DFT results

- Ni2CdIn [Fm-3m]: r²SCAN total magnetic moment per atom 0.00 Bohr magnetons per atom
- ZnBe2O3 [Cmc21], temperature: 300: r²SCAN r2SCAN BTE lattice thermal conductivity along c at 300 K 34.16 W m-1 K-1
- ordered AgMg2.5Cd1.5I9 [P321, trigonal], (10-11) slab: r²SCAN+rVV10 (remark: perhaps lowered by a distortion) specific surface energy 0.23 J/m²
- Ca5Sm2Rh [Cmcm, orthorhombic]: GGA-PBEsol formation energy from the elements -0.15 eV/atom
- CdTe2 [Pa-3, cubic]: r²SCAN formation energy from the elements -0.32 eV/atom
- ordered SnSe0.75S0.25 [R-3m, rhombohedral]: r²SCAN+rVV10 incompressibility 28 GPa
- Pt2GeP2S [Pm, monoclinic], (001) slab: r²SCAN specific surface energy 1.28 J/m²
- Co3FeO4 [Pm-3m]: r²SCAN total magnetic moment per atom 0.00 Bohr magnetons per atom
- Sc9Ti4N14 [P-1, triclinic], (20-3) slab: r²SCAN specific surface energy 1.34 J/m²
- Tl2SrSb4Si4O20 [Pc, monoclinic]: HSE computed Eg^dir 4.54 eV
- ScZr2Nb5Cu4 [P4/mmm]: r²SCAN crystal density 7.70 g/cc, energy relative to competing phases 30 meV per atom, cohesive energy per atom 5.34 eV/atom, total density of states (TDOS) at EF 0.87 per eV per atom
- MnGa2S4 [I-4]: HSE computed Eg^dir 3.52 eV; vs experiment: band gap 3.47 eV (single crystal, in the basal plane, spectroscopic ellipsometry)
- Cs5SnBiP2 [P2_1/c, monoclinic]: HSE computed VBM–CBM gap 1.12 eV
- V3B8 [Fmmm, orthorhombic], (111) slab: r²SCAN specific surface energy 2.71 J/m²
- Li2Ni9Si3O16 [Cm, monoclinic]: r²SCAN total magnetic moment per atom 0.00 Bohr magnetons per atom
- BaBi2 [I4/mmm]: r²SCAN+rVV10 crystal density 7.48 g/cc, energy relative to competing phases 126 meV per atom, cohesive energy per atom 3.11 eV/atom, total density of states (TDOS) at EF 0.39 per eV per atom
- Y3InN [Pm-3m, cubic], (211) slab: r²SCAN specific surface energy 1.44 J/m²
- Ba10Mg2Al2OsTa2W3O30 [Immm, orthorhombic]: r²SCAN+U incompressibility 157 GPa
- Cs2NdIO6 [Fm-3m, cubic], (210) slab: r²SCAN+rVV10 specific surface energy 1.06 J/m²
- Sc2Ti2PN3 [P6_3/mmc, hexagonal]: GGA-PBEsol volume 11.4 A^3/atom
- Li5Ge3Sb [Amm2, orthorhombic]: r²SCAN computed VBM–CBM gap 0.00 eV
- LiMoO2 [P-1, triclinic], temperature: 900, bands: hse06, carriers: electrons, doping: 19: strained cells' levels (r²SCAN, without spin-orbit coupling) deformation potential Ξ of the conduction band 2.3 eV
- Cu2HgSiTe2S2 [C2, monoclinic]: r²SCAN computed VBM–CBM gap 0.38 eV
- HgSe3 [C2, monoclinic], temperature: 600, bands: hse06, carriers: electrons, doping: 19: AMSET without the carriers' screening of phonons (r²SCAN's bands fitted to HSE06's, with spin-orbit coupling) Seebeck coefficient calculated with AMSET at 600 K and an electron concentration of 10¹⁹ cm⁻³ -459 μV K⁻¹, maximum n-type power factor at 600 K (AMSET) 12.9 μW/(cm K²), maximum n-type power factor along the best axis at 600 K (AMSET) 23.4 μW/(cm K²), AMSET peak σS² along the most favourable axis divided by σS² along the least favourable axis at equal n-type doping and 600 K 3.4, peak n-type ZT at 600 K with an assumed lattice thermal conductivity 0.46